crystal; symmetry; system; theory; remark; result; measured
Pt2GeSi; Pmma; (100) surface, 9.9 Å film; GGA-PBEsol; -; electron work function 4.87 eV; -
cubic diamond (C); -; (110) face, slab thickness 3.8 Å, H-passivated; r²SCAN; -; computed direct gap E_g,dir 3.208 eV; bulk C (diamond, Fd-3m): smallest direct gap = 7.12 eV (natural diamond, onset of direct absorption, optical absorption)
Al3P2As; No. 156; substitutional Te impurity at the As site, 1/4 substitution; GGA-PBE; -; substitution energy E_sub 1.22 eV; -
RuCoSi2; P21; (100) surface, 13.7 Å film; GGA-PBEsol; -; "nearest-neighbor distance averaged over all atoms 2.309 Å; slab thickness d between the centres of the outermost atoms 12.51 Å; shortest interatomic distance 2.282 Å"; -
TiSi2O6; No. 5; -; GGA-PBE; -; computed E_gap 4.17 eV; -
ordered WSe1.5Te0.5; No. 164; -; PBE+rVV10L; -; "computed widest band gap in the vicinity of the Fermi level 0.685 eV; computed E_gap (HOMO-LUMO) 0.685 eV"; -
rock-salt PbTe; Fm-3m; (001) surface, 9.7 Å film; DFT-LDA; -; conduction band minimum below the vacuum level 4.04 eV; PbTe (Fm-3m): electron affinity = 4.6 eV (photoemission)
hafnium zirconium tungsten nitride (Hf2ZrW2N5); No. 44; -; DFT-LDA; -; atomic volume 10.7 Å^3/atom; -
Si; Ia-3; (001) surface, 6.7 Å film, hydrogen-capped; r²SCAN; -; ionization potential 4.54 eV; -
strontium nitride (Sr2N); No. 166; (11-20) face, d_slab = 5.7 Å; GGA-PBEsol; -; E_surf 0.69 J/m²; -
ordered Ta0.5Nb1.5O5; No. 6; -; GGA-PBEsol; doubtful: it includes the strain energy of another functional's geometry; mixing energy relative to Ta2O5 and Nb2O5 in the Pbam structure 0.573 meV/atom; -
Mg3NP; No. 62; -; PET-OMAD-S (machine-learned potential); -; "G_Hill 67.22 GPa; Young's modulus (Voigt–Reuss–Hill average) 162.2 GPa"; -